DFT results

GLLB-SC gives Mg4GeSiO8 (P3m1) (-0.8% uniaxial strain along [0001]) a calculated band gap of 7.34 eV.
PBE+D3(BJ) gives monoclinic In1 S1 (C2/m, monoclinic) (+1% equibiaxial strain in (001), other strain components zero) a hole mass (harmonic mean over directions) of 0.323 m_e, an energy relative to the unstrained cell of 2.089 meV/atom and a mean in-plane stress, positive in tension of 1.423 GPa.
PET-OMAD-S (machine-learned potential) predicts that wurtzite InSb (uniaxially strained by +1.5% along [1-100]) has a volume of 34.8 Å³/atom. As measured, unstrained InSb (F-43m) has a volume of 34.12 Å³/atom (diffraction).
DFT (r2SCAN) gives monoclinic Al3 O6 Sc1 (Cm, monoclinic) a calculated smallest direct gap of 4.228 eV.